{"formula": "Ga1 In1 O3", "sg": "#148", "case": "(0001) in-plane biaxial strain of -2%", "xc": "SevenNet-l3i5+D3(BJ) (machine-learned potential)", "remark": "without LO-TO splitting", "highest Γ-point phonon frequency [cm^-1]": 656}
{"formula": "Sr2SbCl", "sg": "P3m1", "xc": "GGA-PBE", "remark": "without LO-TO splitting", "highest Γ-point phonon frequency [cm^-1]": 166}
{"formula": "Bi2 O2 Se1", "sg": "#139", "case": "uniaxial strain ε = -1.5% along [001]", "xc": "GGA-PBE", "remark": "without LO-TO splitting", "highest Γ-point phonon frequency [cm^-1]": 416}
{"formula": "4H-Ge", "case": "(0001) in-plane biaxial strain of -1.2%", "xc": "GFN1-xTB (tight binding)", "remark": "without LO-TO splitting", "highest Γ-point phonon frequency [cm^-1]": 239, "experimental value": "unstrained Ge (diamond type, Fd-3m): highest zone-centre phonon 301 cm⁻¹ (Raman scattering)"}
{"formula": "zircon-type LuVO4", "case": "uniaxial strain ε = +1.5% along [001]", "xc": "r²SCAN", "remark": "without LO-TO splitting", "highest Γ-point phonon frequency [cm^-1]": 918, "experimental value": "unstrained LuVO4 (I41/amd): highest zone-centre phonon 901 cm⁻¹ (Raman)"}
{"formula": "Ga1 In1 Mg1 O4", "sg": "#160", "xc": "GGA-PBE", "remark": "without LO-TO splitting", "highest Γ-point phonon frequency [cm^-1]": 624}
{"formula": "Al2 In1 P2 Sb1", "sg": "#156", "case": "fixed InAl2P2As cell", "xc": "PET-MAD-S 1.6 (machine-learned potential)", "remark": "without LO-TO splitting", "highest Γ-point phonon frequency [cm^-1]": 467}
{"formula": "Ge1 Si7", "sg": "#38", "case": "uniaxial strain ε = -0.5% along [001]", "xc": "Tersoff (force field)", "remark": "without LO-TO splitting", "highest Γ-point phonon frequency [cm^-1]": 528}
{"formula": "h-TiAl2", "xc": "EAM (force field)", "remark": "without LO-TO splitting", "highest Γ-point phonon frequency [cm^-1]": 399}
{"formula": "Ag3 Nb1 S4", "sg": "#215", "xc": "r²SCAN", "remark": "without LO-TO splitting", "highest Γ-point phonon frequency [cm^-1]": 389}
{"formula": "Ge1 O4 Te1", "sg": "#65", "xc": "PET-OMat-S (machine-learned potential)", "remark": "without LO-TO splitting", "highest Γ-point phonon frequency [cm^-1]": 632}
{"formula": "In1 Se1", "case": "freestanding sheet", "xc": "GGA-PBEsol", "remark": "without LO-TO splitting", "highest Γ-point phonon frequency [cm^-1]": 226}
{"formula": "open-framework Si (Si24)", "xc": "LDA", "remark": "without LO-TO splitting", "highest Γ-point phonon frequency [cm^-1]": 538, "experimental value": "Si (diamond, Fd-3m): highest zone-centre phonon 15.56 THz, or 519 cm⁻¹ (Raman spectroscopy)"}
{"formula": "rock-salt NaCl", "sg": "#225", "xc": "PBE+SOC", "remark": "without LO-TO splitting", "highest Γ-point phonon frequency [cm^-1]": 170, "experimental value": "NaCl (Fm-3m): highest zone-centre phonon 164 cm⁻¹ (film, far-infrared transmission)"}
{"formula": "Ag2 Sc1", "sg": "#191", "case": "under 3 GPa", "xc": "r²SCAN", "remark": "without LO-TO splitting", "highest Γ-point phonon frequency [cm^-1]": 188}
{"formula": "Ge1 O4 Ti1", "sg": "#31", "case": "fixed SnGeO4 cell", "xc": "GGA-PBE", "remark": "without LO-TO splitting", "highest Γ-point phonon frequency [cm^-1]": 716}
{"formula": "Ga1 In1 Se2", "case": "freestanding sheet, in-plane ε_xx = ε_yy = +1.2%", "xc": "GGA-PBEsol", "remark": "without LO-TO splitting", "highest Γ-point phonon frequency [cm^-1]": 262}
{"formula": "Fe2 Mn1", "sg": "#164", "case": "(0001) in-plane biaxial strain of -3%", "xc": "LDA", "remark": "without LO-TO splitting", "highest Γ-point phonon frequency [cm^-1]": 298}
{"formula": "Cd1 Cu1 S2", "sg": "#156", "xc": "PET-MAD-S 1.6 (machine-learned potential)", "remark": "without LO-TO splitting", "highest Γ-point phonon frequency [cm^-1]": 332}
{"formula": "anatase-type SnO2", "xc": "MACE-MPA-0 (machine-learned potential)", "remark": "without LO-TO splitting", "highest Γ-point phonon frequency [cm^-1]": 618, "experimental value": "SnO2 (rutile, P42/mnm): highest zone-centre phonon 777 cm⁻¹ (single crystal, B2g mode)"}
{"formula": "Al2 In1 N6 Y3", "sg": "#156", "xc": "PET-MAD-S 1.6 (machine-learned potential)", "remark": "without LO-TO splitting", "highest Γ-point phonon frequency [cm^-1]": 810}
{"formula": "6H-SiC", "sg": "P63mc", "xc": "r²SCAN", "remark": "without LO-TO splitting", "highest Γ-point phonon frequency [cm^-1]": 955, "experimental value": "SiC (3C (zinc blende), F-43m): highest zone-centre phonon 797.5 cm⁻¹ (292 K, FTIR reflectance)"}
{"formula": "O6 Pb2 Ti1 Zr1", "sg": "#25", "xc": "MACE-MPA-0 (machine-learned potential)", "remark": "doubtful: it relaxed to a cell whose proportions differ from the given one's by over 8%; without LO-TO splitting", "highest Γ-point phonon frequency [cm^-1]": 739}
{"formula": "rock-salt MgS", "sg": "Fm-3m", "xc": "GGA-PBEsol", "remark": "without LO-TO splitting", "highest Γ-point phonon frequency [cm^-1]": 244, "experimental value": "highest zone-centre phonon 240 cm⁻¹ (infrared spectroscopy)"}